Calculated properties

| compound | symmetry | system | experiment | method | remark | result |
|---|---|---|---|---|---|---|
| KCsFCl | #123 | - | - | DFT-PBEsol | - | density 2.945 g/cm³; mean distance to the nearest neighbour 2.961 Å; lattice constant a 4.643 Å; lattice constant c 5.922 Å; mean distance from the K site to its 6 nearest neighbours 3.176 Å |
| WSTe | #160 | pressurized to 2 GPa | - | PBE+D3(BJ) | - | static dielectric constant 16.7 |
| ordered Sc$_{0.6}$In$_{0.2}$Al$_{0.2}$N | #8 | - | - | DFT (r2SCAN) | - | calculated smallest direct gap 1.818 eV |
| PbHfSr$_2$O$_6$ | #225 | - | - | MACE-MPA-0 (machine-learned potential) | - | volume 14.9 Å³ per atom |
| PbInNH2 | P-6m2 | - | - | DFT-PBE | doubtful: it includes the strain energy of another functional's geometry | formation energy 0.52 eV per atom |
| L21 InFeCo$_2$ | - | - | - | LDA (VWN) | - | mean Fermi velocity 4.898 10⁵ m/s; largest spin moment on one atom 2.812 μB |
| AuNaBr$_2$ | #166 | pressurized to 1 GPa | - | WC | - | volume 24.0 Å³ per atom |
| SnZnSe2 | R-3m | - | - | DFT-PBE | - | bulk modulus 58 GPa |
| Al$_2$GaAs$_3$ | #119 | -2% equibiaxial strain in (001) | - | MACE-MPA-0 (machine-learned potential) | - | volume 23.1 Å³ per atom |
| HfNF | #216 | - | - | rSCAN | - | Poisson's ratio (Hill average) 0.321; longitudinal speed of sound in a polycrystal 5.905 km/s; transverse speed of sound in a polycrystal 3.032 km/s; elastic Debye temperature 452.8 K |
| MoSeTe | #164 | biaxially strained by +3% in the (0001) plane, cell otherwise fixed | - | PBE+D3(BJ) | - | mean distance to the nearest neighbour 2.620 Å; shortest distance from Te to its first shell of neighbours 2.726 Å; longest distance from Te to its first shell of neighbours 2.726 Å |
| InYF$_6$ | #123 | +0.75% equibiaxial strain in (110) | - | DFT-PBEsol | - | mean electron effective mass 0.57 electron masses |
| Na2O | Pn-3m | - | Na2O (Fm-3m): volume = 14.25 Å³/atom (diffraction) | PET-OMAD-S+D3(BJ) (machine-learned potential) | - | volume 20.1 Å³ per atom |
| MoSnS$_2$Se$_2$ | #10 | - | - | LDA (VWN) | - | density of states within about 0.2 eV of the Fermi level 0.573 states/eV per atom |
| Ge$_2$TiSnO$_6$ | #107 | pressurized to 6 GPa | - | PW91+U | - | volume 12.8 Å³ per atom |
| Co$_9$NbTa$_2$ | #164 | uniaxial [11$\bar{2}$0] strain of +3% | - | DFT (LDA) | - | density of states within about 0.4 eV of the Fermi level 1.156 states/eV per atom |
| trigonal Se | #154 | uniaxial [1$\bar{1}$00] strain of -4.5% | - | PET-OMAD-S+D3(BJ) (machine-learned potential) | - | lowest optical phonon at the zone centre (negative if imaginary) 135.0 cm⁻¹ |
| LiAlPI | R3m | - | - | PET-OMAD-S (machine-learned potential) | - | elastic constant C44 7.39 GPa; Poisson's ratio (Hill average) 0.314; longitudinal speed of sound in a polycrystal 3.180 km/s; transverse speed of sound in a polycrystal 1.655 km/s; elastic Debye temperature 187.7 K |
| Sn$_2$PbSrO$_6$ | #121 | - | - | MACE-MPA-0 (machine-learned potential) | - | volume 13.8 Å³ per atom |
| InAgTi$_2$ | #99 | - | - | r²SCAN+rVV10 | - | density of states within about 0.2 eV of the Fermi level 0.918 states/eV per atom; mean Fermi velocity 2.753 10⁵ m/s |
| ordered ZrAs$_{1.25}$P$_{0.75}$ | #6 | - | - | PET-OMat-S (machine-learned potential) | - | formation energy -0.86 eV per atom |
| Cd3CTe | Pmmm | - | - | RPBE | - | formation energy 0.50 eV per atom |
| PbSiAs$_2$ | #160 | +1.5% equibiaxial strain in (0001) | - | hybrid DFT (HSE06) | doubtful: the step to a band edge, which was taken from another method's bands, may not hold here | calculated band gap 0.31 eV |
| Zr$_2$HfN$_3$ | #12 | - | - | DFT (r2SCAN) | - | shortest distance from Zr to its first shell of neighbours 2.264 Å; longest distance from Zr to its first shell of neighbours 2.334 Å |
| SbAlPAs | #156 | - | - | DFT-PBEsol | - | density 3.955 g/cm³; mean distance to the nearest neighbour 2.485 Å; lattice constant a 3.878 Å; lattice constant c 8.209 Å; mean distance from the Sb site to its 4 nearest neighbours 2.891 Å |
| PdPtFe$_2$ | #123 | - | - | SCAN | - | density of states within about 0.2 eV of the Fermi level 0.606 states/eV per atom; mean Fermi velocity 4.918 10⁵ m/s; spin polarisation near the Fermi level -58.14 %; largest spin moment on one atom 3.265 μB |
| VNb$_2$Ti$_2$N$_5$ | #107 | - | - | LAK | doubtful: it includes the strain energy of another functional's geometry | formation energy -1.34 eV per atom |
| antiperovskite Co$_3$MgC | - | - | - | DFT-PBEsol | - | density of states within about 0.2 eV of the Fermi level 0.694 states/eV per atom; spin polarisation near the Fermi level -52.27 %; shear modulus (Hill average) 125.3 GPa; Young's modulus (Hill average) 315.7 GPa; elastic constant C11 443.4 GPa; elastic constant C12 106.4 GPa |
| RuTiAs | #189 | pressurized to 2 GPa | - | DFT-PBE | - | calculated band gap 0.00 eV |
| Ta$_2$ZrC$_2$Si | #164 | - | - | MACE-MPA-0 (machine-learned potential) | - | volume 13.8 Å³ per atom |
| GaLuO$_3$ | #156 | biaxially strained by -3.6% in the (0001) plane, cell otherwise fixed | - | DFT-PBEsol | - | lowest optical phonon at the zone centre (negative if imaginary) 94.45 cm⁻¹; mean electronic relative permittivity 4.395; long-wavelength refractive index (mean over directions) 2.096; birefringence (extraordinary less ordinary index) -0.048 |
| NbTa$_2$P$_3$ | #174 | - | - | PET-OMat-S (machine-learned potential) | - | elastic constant C44 70.01 GPa; Poisson's ratio (Hill average) 0.391 |